Computed values

* ordered CsSr0.5Ca0.5I3 (Fm-3m): PET-MAD-S 1.6 (machine-learned potential) average volume per atom 49.7 A^3/atom
* Al3BP3Sb (Amm2): PET-OMat-S (machine-learned potential) min. optical phonon freq. at Γ (imag. as negative) 85.04 cm⁻¹
* InN (F-43m): DFT-r2SCAN average volume per atom 15.6 A^3/atom; vs experimental value: InN (P63mc): volume 15.39 Å³/atom (diffraction)
* SnAuSb (F-43m): DFT-HSE06 bulk modulus K 73 GPa
* PbMgCs2S4 (I-42m): SevenNet-l3i5 (machine-learned potential) formation energy from the elements -0.88 eV/atom
* MgAs2 (I4122): DFT-r2SCAN average volume per atom 24.1 A^3/atom
* Pt3Y2Ca (P4/mmm), fixed CaSc2Pt3 cell: DFT-PBEsol mean density of states in a window of roughly ±0.2 eV centred on EF 0.427 states/eV per atom, ħω_p (directional average) 6.684 eV, unscreened plasma energy in the basal plane 6.658 eV, intraband plasma energy for polarisation parallel to the c axis 6.736 eV, product of resistivity and electron mean free path, averaged over directions 9.864 10⁻¹⁶ Ω m², ρ0λ within the basal plane 9.854 10⁻¹⁶ Ω m²
* ZnTl2Se4 (I-4), on the lattice of ZnIn2Se4: TASK calculated bandgap energy 1.05 eV
* In2BNAs2 (Cm), fixed In2BNP2 cell: r²SCAN+SOC mean density of states in a window of roughly ±0.2 eV centred on EF 0.059 states/eV per atom
* Bi2O2Te (I4/mmm), +3% uniaxial strain along [001], other dimensions held: DFT-r2SCAN calculated bandgap energy 0.00 eV
* 2H-TaS2 (P63/mmc), -3% biaxial strain in the (0001) plane: r²SCAN+D3(BJ) mean density of states in a window of roughly ±0.2 eV centred on EF 0.702 states/eV per atom, strain energy Es 32.18 meV/atom, mean biaxial stress (tension positive) -9.434 GPa
* TaTi2ZrN4 (P2/m): DFT-PBEsol Debye temperature from elastic constants 695.1 K
* MgV2S6 (C2/m), -1.5% biaxial strain in the (001) plane: DFT-HSE06 calculated bandgap energy 1.47 eV
* Mg3SeTe2 (I-4m2): DFT (LDA) hole effective mass (harmonic mean over directions) 0.452 m0, Voigt–Reuss–Hill shear modulus 13.51 GPa, E_VRH 36.75 GPa, c11 67.77 GPa, c12 28.07 GPa
* ordered Ba0.75Sr0.25C2 (C2), strained +1.8% in shear between [100] and [010]: DFT-PBEsol min. optical phonon freq. at Γ (imag. as negative) 47.45 cm⁻¹
* Ga2Al2PAs3 (R3m): DFT (LDA) average volume per atom 21.6 A^3/atom
* AgLa2Sr (P4mm): DFT-r2SCAN mean density of states in a window of roughly ±0.2 eV centred on EF 1.163 states/eV per atom, ħω_p (directional average) 2.887 eV, unscreened plasma energy in the basal plane 2.958 eV, intraband plasma energy for polarisation parallel to the c axis 2.739 eV, product of resistivity and electron mean free path, averaged over directions 20.57 10⁻¹⁶ Ω m², ρ0λ within the basal plane 19.02 10⁻¹⁶ Ω m²
* InBPAs (P3m1): DFT-HSE06 calculated Eg^dir 0.674 eV
* ZnHf4C2S (P-6m2): MACE-MPA-0 (machine-learned potential) min. optical phonon freq. at Γ (imag. as negative) 52.14 cm⁻¹
* BeRb2Cs2AsP (R3m), +1.5% equibiaxial strain in (0001): r²SCAN+D3(BJ)-ATM (remark: without LO-TO splitting) highest Γ-point phonon frequency 834 cm⁻¹
* Na2LiPSe4 (I-4): AM05 calculated Eg^dir 1.464 eV
* TlSe-type In0.5Ga0.5Te (I4/mcm), at p = 1 GPa: DFT-PBEsol average volume per atom 27.6 A^3/atom
* Mg4RbAs3 (P4/mmm): PET-OMat-S (machine-learned potential) formation energy from the elements -0.64 eV/atom
* SbTaO4 (I41/a): WC average volume per atom 12.7 A^3/atom; vs experimental value: SbTaO4 (Pnna): volume 13.37 Å³/atom (diffraction)